HSE gives MgGa2O4 in #74 an electron density-of-states effective mass (HSE06) of 0.30 mₑ, a N_v*K* (electrons, HSE06) of 1, an effective mass m* of electrons along the axis of smallest mass from the HSE06 hybrid functional of 0.29 mₑ, an effective mass m* of electrons along the axis of largest mass from the HSE06 hybrid functional of 0.32 mₑ, an assured electron complexity factor (HSE06) of 1 and an assured HSE06 electron DOS effective mass of 0.30 mₑ.
r²SCAN predicts that LiPr4Ga12 in #229 has an average volume per atom of 20.6 Å³ per atom.
HSE gives Mg12SeS22 in #143 a crystal density of 2.64 g/cm^3 and a formation energy ΔE_cp relative to the most competing phases of 48 meV atom⁻¹.
r²SCAN gives ScNb3O6 (0001) in #182 an E_vac − E_VBM of 2.31 eV.
r2SCANh predicts that NaReO4 in #2 has a total magnetic moment per atom of 0.00 μB per atom.
perturbation theory (r2SCAN) predicts that sulvanite Cu3NbTe4 (temperature: 900, bands: hse06, carriers: electrons, doping: 19) has an ion-clamped dielectric constant passed to AMSET of 9.0.
HSE06 with spin-orbit coupling where it matters, averaged at 300 K, over all directions gives MgSi4C4 in R-3m a direction-averaged hole mass from HSE06 of 0.50 mₑ.
HSE gives NaTi3W2Fe2Co3As6 in #156 a calculated smallest direct band-gap energy E_g,dir of 1.47 eV.
r²SCAN gives pyrochlore Y2Hf2O7 in Fd-3m a total magnetic moment per atom of 0.00 μB per atom.
r²SCAN gives MgSb2Se4 in #62 a crystal density of 5.16 g/cm^3, a formation energy ΔE_cp relative to the most competing phases of 17 meV atom⁻¹ and a cohesive energy of 3.03 eV/atom.
r2SCAN+rVV10 predicts that Ta8WOsSb2 in P4mm has a crystal density of 15.35 g/cm^3, a formation energy ΔE_cp relative to the most competing phases of 126 meV atom⁻¹, a cohesive energy of 7.57 eV/atom and a D(E_F) of 0.49 per eV per atom.
r²SCAN gives InTaCl3 in #148 a crystal density of 5.02 g/cm^3, a formation energy ΔE_cp relative to the most competing phases of 50 meV atom⁻¹ and a cohesive energy of 4.09 eV/atom.
Boltzmann equation in PET-MAD, on a structure that the potential relaxed and DFT didn't gives YScB4 in #191 (temperature: 300) an average lattice thermal conductivity at 300 K from the Boltzmann transport equation with a machine-learned potential of 47.93 W/(m·K), a largest principal value of the lattice thermal conductivity tensor at 300 K (machine learning interatomic potential, phonon BTE) of 51.14 W/(m·K), a smallest eigenvalue of κ_lat (ML potential, phonon BTE, T = 300 K) of 41.50 W/(m·K), a κ_L,max/κ_L,min at 300 K (MLIP, BTE) of 1.23, an average isotopically pure lattice thermal conductivity at 300 K (BTE, machine-learning potential) of 53.80 W/(m·K) and a mean relative phonon linewidth at 300 K (BTE, machine-learning potential) of 0.40 %.
r2SCAN+rVV10 gives Cu6V2SeS7 in #160 (temperature: 300, grain: 50) a phonon thermal conductivity along the c axis at 300 K from r2SCAN Boltzmann transport calculations of 9.63 W/(m·K) and a κ_lat of a polycrystal with 50 nm grains normalised to the single-crystal value (vdW-corrected r2SCAN, T = 300 K) of 30 %.
In experiments on LiCoO2 (R-3m), the thermal conductivity is 4 W/(m K) (polycrystal, 280 K, steady-state). r2SCAN+U+rVV10 gives layered LiCoO2 in R-3m (temperature: 300) a r²SCAN+U Boltzmann transport lattice thermal conductivity κ_lat along [001] at 300 K of 9.83 W/(m·K).
r²SCAN gives Mn5FeAs2Se2 in P4mm a formation energy from the elements of -0.42 eV/atom.
r²SCAN gives Cs2Ga2O(AsO4)2 in #2 a crystal density of 4.28 g/cm^3, a formation energy ΔE_cp relative to the most competing phases of -1 meV atom⁻¹ and a cohesive energy of 4.39 eV/atom.
GGA-PBEsol gives DyScRhAg in F-43m a formation energy from the elements of -0.56 eV/atom.
r2SCAN+rVV10 predicts that Cs2SrCdBiAs in P4/nmm has a crystal density of 5.29 g/cm^3, a formation energy ΔE_cp relative to the most competing phases of 67 meV atom⁻¹, a cohesive energy of 2.45 eV/atom and a D(E_F) of 0.09 per eV per atom.
HSE gives GaAl3N4 in P3m1 an aa component of the lattice thermal conductivity tensor at 300 K (phonon Boltzmann equation, DFT-HSE06) of 196.38 W/(m·K), a b-axis lattice thermal conductivity at 300 K (HSE06, phonon BTE) of 196.38 W/(m·K), a c-axis κ_l at T = 300 K obtained by solving the BTE at the HSE06 level of 87.44 W/(m·K), a κ-weighted median phonon MFP (HSE06, BTE, 300 K) of 281.5 nm, a direction-averaged LTC in the isotopically pure limit at 300 K (phonon BTE at the HSE06 level) of 166.50 W/(m·K) and a HSE06-BTE ratio of four-phonon to total scattering for heat-conducting modes at T = 300 K of 2.0 %.
r²SCAN gives Zn7Ga24O4N26 in #44 a formation energy from the elements of -0.65 eV/atom.
r2SCAN+rVV10 predicts that Lu2PtC in #166 has an average volume per atom of 17.8 Å³ per atom.
r2SCANh predicts that LiTiOF3 in #7 has a calculated smallest direct band-gap energy E_g,dir of 4.86 eV, a crystal density of 3.37 g/cm^3 and a formation energy ΔE_cp relative to the most competing phases of 9 meV atom⁻¹.
r2SCAN, from the optical spectrum predicts that K2Li2Ba4Ag4Po3Te9 in Pmm2 (wavelength: 633, thickness: 10) has an ω_p,intra of 3.68 eV.